LaAu2SbAs (P4/nmm) | r2SCAN+SOC | mean atomic volume: 23.5 Å³/atom
B1 aluminum nitride, -0.75% strain applied along the [001] axis | DFT-HSE06 | mean atomic volume: 8.2 Å³/atom [observed: unstrained AlN (P63mc): volume = 10.43 Å³/atom (diffraction)]
AgHSe (Cc) | PET-OMAD-S (machine-learned potential) | mean atomic volume: 18.4 Å³/atom
strontium scandate (#40) | DFT-r2SCAN | mean atomic volume: 17.1 Å³/atom
LiAlZr2O6 (Pmm2) | DFT-r2SCAN | mean atomic volume: 12.8 Å³/atom
CdGa4Sb4Se (#8) | DFT-PBEsol (remark: doubtful: it relaxed to a cell whose proportions differ from the given one's by over 8%) | mean atomic volume: 28.5 Å³/atom
Zr2Ti4GeAs2 (Amm2) | DFT-PBEsol | mean atomic volume: 17.2 Å³/atom
PtAgBr6 (#12) | optB88-vdW | mean atomic volume: 27.6 Å³/atom
MgLaPd (#12), pressurized to 2 GPa | PET-OMAD-S (machine-learned potential) | mean atomic volume: 23.1 Å³/atom
cubic Laves phase HfW2 | DFT-r2SCAN | mean atomic volume: 18.2 Å³/atom [observed: volume = 18.08 Å³/atom (diffraction)]
HfTa2VC3 (#160), ε_biax = +2% in the (0001) plane | BEEF-vdW | mean atomic volume: 12.6 Å³/atom
Mn13Co2 (C2/m) | PET-OMat-S (machine-learned potential) | mean atomic volume: 11.1 Å³/atom
Nb3Ru4Al (R-3m) | DFT-HSE06 | mean atomic volume: 14.9 Å³/atom
Kr (Fm-3m) | rVV10 | mean atomic volume: 42.0 Å³/atom
vacancy-ordered double perovskite cesium hexabromotellurate | DFT-PBEsol | mean atomic volume: 35.7 Å³/atom [observed: volume = 35.85 Å³/atom (diffraction)]
GeIF3 (#36), pressurized to 3 GPa | PET-MAD-S 1.6+D3(BJ) (machine-learned potential) | mean atomic volume: 18.7 Å³/atom
ordered Mg0.25Hg0.5Zn0.25Se (#42) | DFT-PBEsol | mean atomic volume: 26.5 Å³/atom
Ca3MgS4 (#65) | DFT-r2SCAN | mean atomic volume: 21.8 Å³/atom
Mn3Ir (#194), pressurized to 2 GPa | DFT-HSE06 | mean atomic volume: 11.1 Å³/atom
PdAuAl2 (#225) | EAM (force field) | mean atomic volume: 16.8 Å³/atom
NbHfSTe3 (#156) | optPBE-vdW | mean atomic volume: 27.7 Å³/atom
Ti7Ni6 (#166), ε_biax = -0.75% in the (0001) plane | MEAM (force field) | mean atomic volume: 13.6 Å³/atom
Co5PdMn2 (#160) | DFT-r2SCAN | mean atomic volume: 12.3 Å³/atom
ordered Cs0.5K0.25Rb0.25Mg0.5Cd0.5Sb (#42), -1.2% strain applied along the [100] axis | DFT-PBEsol | mean atomic volume: 33.8 Å³/atom
MoNi7 (#225), ε_biax = -3% in the (001) plane | EAM (force field) | mean atomic volume: 11.2 Å³/atom
HfCuSn (P63/mmc) | PET-OMat-S (machine-learned potential) | mean atomic volume: 18.5 Å³/atom
Pb7SSe5Te (#160), +3% strain applied along the [0001] axis | GFN1-xTB (tight binding) | mean atomic volume: 26.5 Å³/atom
VNi3Se4 (P-42m), +2% biaxial strain in the (001) plane | DFT-r2SCAN | mean atomic volume: 19.7 Å³/atom
Ba2CoZnO2S2 (P3m1), +2.4% biaxial strain in the (0001) plane | DFT-r2SCAN | mean atomic volume: 21.7 Å³/atom
CaCu2O3 (Pmmn), +1.5% uniaxial strain along [100] | HISS | mean atomic volume: 12.2 Å³/atom
Fe2AuNi4 (Imm2) | PET-OMat-S (machine-learned potential) | mean atomic volume: 12.1 Å³/atom
Co2Pt2PdNi (P4mm) | DFT (LDA) | mean atomic volume: 12.5 Å³/atom